{"formula": "Nb5SiAs2 (101)", "sg": "I4/mcm", "case": "11.4-Å-thick slab", "xc": "r2SCAN+SOC", "average DOS within approximately ±0.2 eV of the Fermi level [states/eV per atom]": 0.545}
{"formula": "Cs2MoOF5", "sg": "I4mm", "xc": "LDA", "max. atomic spin moment ms [Bohr magnetons]": 0.789}
{"formula": "ThZrN2I2", "sg": "P4mm", "xc": "TASK", "calculated bandgap energy [eV]": 2.67}
{"formula": "Cs2FeF6", "sg": "P-3m1", "xc": "PBEsol", "total magnetic moment per atom [μB/atom]": 0.44}
{"formula": "ScHI2", "sg": "R3m", "xc": "mBEEF", "hole effective mass (harmonic mean over directions) [mₑ]": 1.296}
{"formula": "CrFe2AlC", "sg": "P4/mmm", "xc": "PBEsol+DMFT", "largest persistent d-electron local moment in the paramagnet [Bohr magnetons]": 1.226, "instantaneous d-shell moment (maximum over sites) [Bohr magnetons]": 2.272}
{"formula": "In7P3As4", "sg": "R3m", "case": "neutral V_In defect (site 4 of 7), 42-atom host supercell", "xc": "r2SCAN", "remark": "doubtful: the moment doesn't fit the electron count, so bands are partly filled on this k-mesh", "net spin magnetic moment per cell [Bohr magnetons]": 1.868, "max. atomic spin moment ms [Bohr magnetons]": 0.415}
{"formula": "Re2STe3", "sg": "P-1", "case": "Se substituting for S, 1 in 6", "xc": "r2SCAN+rVV10", "calculated widest DOS gap near the Fermi level EF [eV]": 0.492, "calculated energy separation between the highest filled and lowest empty states [eV]": 0.492}
{"formula": "HgPF6Br", "sg": "P1", "case": "sheet, 1-layer", "xc": "HSE06+D3", "remark": "doubtful", "E_vac − E_VBM [eV]": 11.11}
{"formula": "Hf3TaSe8", "sg": "P-3m1", "case": "neutral Ta_Hf defect (site 1 of 2), supercell size: 36 atoms, reference: pure elements", "xc": "HSE06+D3(BJ)", "remark": "doubtful: it includes the strain energy of another functional's geometry", "E_form [eV]": 2.46}
{"formula": "rhombohedral double perovskite Ba2BiTaO6", "case": "Ni_Ta defect, substitution level 1/4", "xc": "AM05+U", "calculated widest DOS gap near the Fermi level EF [eV]": 0.953, "calculated energy separation between the highest filled and lowest empty states [eV]": 0.000, "measured": "Ba2BiTaO6 (R-3): band gap 3.2 eV (film, 40 nm, optical absorption)"}
{"formula": "Sc2Ni3Zn", "sg": "P63/mmc", "xc": "PBEsol", "C33 [GPa]": 243.3, "C44 [GPa]": 35.30, "Voigt-Reuss-Hill Poisson ratio ν_VRH": 0.322, "speed of sound (longitudinal, polycrystalline) [km/s]": 5.700, "transverse sound velocity vt of the polycrystalline aggregate [km/s]": 2.921, "elastic Debye temperature θD [K]": 406.1}
{"formula": "LaRhIn2 (001)", "sg": "Cmcm", "case": "15.8-Å-thick slab", "xc": "PBEsol", "E_surf [J/m2]": 1.24}
{"formula": "LiO (dilithium peroxide)", "sg": "Pnma", "case": "(001) face, 15.4-Å-thick slab", "xc": "PBEsol", "calculated min. direct gap [eV]": 2.449, "measured": "bulk LiO (P63/mmc): optical gap 3.0 eV (powder, 295 K, UV/Vis diffuse reflectance)"}
{"formula": "In3AlSb3As", "sg": "Pm", "xc": "PBEsol", "ΔHf [eV per atom]": -0.09}
{"formula": "TaWSe3Te", "sg": "Imm2", "case": "neutral V_Se defect (site 2 of 3), 24-atom host supercell", "xc": "SOGGA11", "average DOS within approximately ±0.4 eV of the Fermi level [states/eV per atom]": 0.439}
{"formula": "TaNbCrFe (110)", "sg": "P4mm", "case": "8.6-Å-thick slab", "xc": "HISS", "remark": "doubtful: it includes the strain energy of another functional's geometry", "E_surf [J/m2]": 2.15}
{"formula": "NiAg2Zn5 (100)", "sg": "I4/mmm", "case": "4.0-Å-thick slab", "xc": "r2SCAN", "work function [eV]": 4.17}
{"formula": "Ti5Nb2", "sg": "C2/c", "xc": "HSE06", "remark": "doubtful: it includes the strain energy of another functional's geometry", "ΔHf [eV per atom]": 0.08}
{"formula": "LiNi2IO6", "sg": "R3", "xc": "PBEsol", "unit-cell parameter a [Å]": 5.077, "c [Å]": 13.83}
{"formula": "Sn3Ge2Si", "sg": "Cm", "case": "(010) surface, 4.3 Å film, hydrogen-capped", "xc": "HSE06", "calculated min. direct gap [eV]": 2.663}
{"formula": "Cd3Hg2S5 (010)", "sg": "Imm2", "case": "10.3-Å-thick slab", "xc": "r2SCAN", "E_vac − E_VBM [eV]": 6.13}
{"formula": "cubic zirconium pyrovanadate", "sg": "Pa-3", "xc": "MS1", "remark": "doubtful: it includes the strain energy of another functional's geometry", "ΔHf [eV per atom]": -2.79}
{"formula": "Al2TeSe4", "sg": "I4/m", "case": "Cl_Se defect, substitution level 1/16", "xc": "LDA", "calculated widest DOS gap near the Fermi level EF [eV]": 0.214, "calculated energy separation between the highest filled and lowest empty states [eV]": 0.214}
{"formula": "Ir4Zn5", "case": "(110) film, approx. thickness: 11 Å, orientation: {100} (parent cubic basis), substitution: Cd for outermost Zn", "xc": "PBEsol", "average DOS within approximately ±0.2 eV of the Fermi level [states/eV per atom]": 0.916}
{"formula": "YSc2Pd4In", "sg": "R-3m", "xc": "AM05", "average DOS within approximately ±0.4 eV of the Fermi level [states/eV per atom]": 0.589}
{"formula": "MgCdS2 (11-20)", "sg": "R3m", "case": "4.1-Å-thick slab", "xc": "r2SCAN+D3(BJ)-ATM", "E_vac − E_VBM [eV]": 6.54}
{"formula": "InAlBP3", "sg": "Pmn21", "xc": "r2SCAN+SOC", "calculated min. direct gap [eV]": 0.749}
{"formula": "KNaEuNbO5", "sg": "P4/nmm", "case": "(100) surface, 5.6 Å film", "xc": "MACE-MPA-0+D3(BJ) (machine-learned potential)", "E_surf [J/m2]": 0.95}
{"formula": "cubic double perovskite strontium aluminum niobate", "case": "Ir_Nb defect, substitution level 1/4", "xc": "r2SCAN", "net spin magnetic moment per cell [Bohr magnetons]": 2}
{"formula": "Pd5SnTe2", "sg": "I4/mmm", "case": "sheet, 1-layer", "xc": "r2SCAN+D3(BJ)-ATM+SOC", "ΔHf [eV per atom]": -0.39}
{"formula": "CoIrPt4Al8", "sg": "C2/m", "xc": "LDA", "remark": "doubtful: it includes the strain energy of another functional's geometry", "excess enthalpy over a mechanical mixture of R-3m CoPt2Al4 and R-3m IrPt2Al4 [meV per atom]": 3.107}